{"compound": "W₃NbS₇Se", "space_group": "P3m1, trigonal", "system": "+2% equibiaxial strain in (0001)", "method": "PBE+D3(BJ)", "remark": "doubtful", "average DOS within approximately ±0.4 eV of the Fermi level [states/eV per atom]": 0.193}
{"compound": "ordered WS₀.₂₅Se₁.₇₅", "space_group": "P3m1, trigonal", "system": "uniaxially strained by -3% along [112̄0], zero transverse strain", "method": "DFT-LDA", "calculated minimum direct energy gap [eV]": 1.386}
{"compound": "cubic perovskite AlBiO₃", "space_group": "Pm3̄m, cubic", "system": "10 GPa", "method": "AM05", "remark": "doubtful", "hole conductivity effective mass (directional harmonic mean) [m0]": 1.165}
{"compound": "pyrite-type CdSe₂", "space_group": "Pa3̄, cubic", "method": "GGA-PBEsol", "a [Å]": 6.612, "theoretical density [g/cm³]": 6.211, "nearest-neighbor distance averaged over all atoms [Å]": 2.517, "expt.": "a = 6.615 Å"}
{"compound": "ordered Cd₀.₂₅Hg₀.₂₅Zn₀.₅Se", "space_group": "P3m1, trigonal", "method": "GGA-PBE", "mean atomic volume [Å³/atom]": 26.9}
{"compound": "NbSe2", "system": "sheet", "method": "SCAN", "average DOS within approximately ±0.2 eV of the Fermi level [states/eV per atom]": 0.876}
{"compound": "Sr₄As₂O", "space_group": "I4/mmm, tetragonal", "system": "uniaxially strained by +3% along [110], zero transverse strain", "method": "GGA-PBEsol", "remark": "doubtful", "orientationally averaged electronic relative permittivity ε_r,∞": 8.637}
{"compound": "AsB₃O₆", "space_group": "C2, monoclinic", "system": "uniaxial strain ε = +1% along [001]", "method": "GGA-PBEsol", "hole conductivity effective mass (directional harmonic mean) [m0]": 2.585, "strain energy E_s [meV atom⁻¹]": 0.384, "uniaxial normal stress (compression negative) [GPa]": 1.585}
{"compound": "CdCuSSe", "space_group": "Pmm2", "method": "MACE-MPA-0 (machine-learned potential)", "bulk modulus B_0 [GPa]": 54}
{"compound": "GaBP₂", "space_group": "P3m1, trigonal", "method": "r²SCAN", "bulk modulus B_0 [GPa]": 113}
{"compound": "LiYV3O8", "space_group": "P3m1", "method": "PBE+U", "largest single-site spin moment (m_max) [μB]": 1.030}
{"compound": "ordered Mg₀.₅Cd₀.₅S", "space_group": "P3m1, trigonal", "system": "uniaxial strain ε = +3% along [112̄0]", "method": "BLYP", "strain energy E_s [meV atom⁻¹]": 3.761, "uniaxial normal stress (compression negative) [GPa]": 1.535}
{"compound": "Hf2NbTi2C5", "space_group": "Imm2", "system": "+2% biaxial strain in the (001) plane, other dimensions held", "method": "r²SCAN", "calculated band gap [eV]": 0.00}
{"compound": "2H-WSSe", "space_group": "P63mc", "method": "HSE", "calculated band gap [eV]": 1.29, "expt.": "WSSe (P3m1): optical gap 1.9 eV (film, 1 layer, 0 K, photoluminescence)"}
{"compound": "anatase TiO2", "space_group": "I41/amd", "system": "+2% uniaxial strain along [110], other dimensions held", "method": "SCAN", "calculated minimum direct energy gap [eV]": 2.791, "expt.": "unstrained TiO2 (anatase, I41/amd): smallest direct gap 3.5 eV"}
{"compound": "NiAs-type TiAs", "method": "GGA-PBEsol", "average DOS within approximately ±0.2 eV of the Fermi level [states/eV per atom]": 0.824, "mean carrier speed at the Fermi energy [10⁵ m/s]": 2.715, "melting temperature [K]": 1971}
{"compound": "TaMo", "space_group": "Pm3̄m, cubic", "system": "+1.5% equibiaxial strain in (111)", "method": "GGA-PBE", "average DOS within approximately ±0.2 eV of the Fermi level [states/eV per atom]": 0.652, "mean carrier speed at the Fermi energy [10⁵ m/s]": 7.290, "strain energy E_s [meV atom⁻¹]": 6.551, "avg. in-plane stress (+ = tension) [GPa]": 4.417}
{"compound": "rock salt CsBr", "space_group": "Fm3̄m, cubic", "system": "1 GPa", "method": "GGA-PBEsol", "orientationally averaged electronic relative permittivity ε_r,∞": 2.768, "expt.": "CsBr (Pm-3m) at ambient pressure: electronic permittivity 2.78 (square of refractive index)"}
{"compound": "LiMg2Ag", "space_group": "Fm-3m", "system": "+1.5% uniaxial strain along [111]", "method": "r2SCAN+D4", "average DOS within approximately ±0.2 eV of the Fermi level [states/eV per atom]": 0.321, "mean carrier speed at the Fermi energy [10⁵ m/s]": 10.92, "strain energy E_s [meV atom⁻¹]": 0.983, "uniaxial normal stress (compression negative) [GPa]": 1.434}
{"compound": "ordered Cs₀.₅Rb₀.₅H", "space_group": "P4/mmm, tetragonal", "method": "GGA-PBE", "E_form [eV atom⁻¹]": -0.10}
{"compound": "Li₃Ge", "space_group": "Fm3̄m, cubic", "method": "PET-OMAD-S (machine-learned potential)", "mean atomic volume [Å³/atom]": 14.7}
{"compound": "TaTi₂VSi₄", "space_group": "Pmm2, orthorhombic", "method": "LAK", "calculated band gap [eV]": 0.00}
{"compound": "In₆NSb₅", "space_group": "P4̄m2, tetragonal", "method": "PET-OMat-S (machine-learned potential)", "remark": "without LO-TO splitting", "highest optical phonon frequency at Γ [1/cm]": 284}
{"compound": "zinc blende InBi", "system": "+3% equibiaxial strain in (110)", "method": "GGA-PBEsol", "remark": "doubtful", "average DOS within approximately ±0.2 eV of the Fermi level [states/eV per atom]": 0.117, "strain energy E_s [meV atom⁻¹]": 10.78}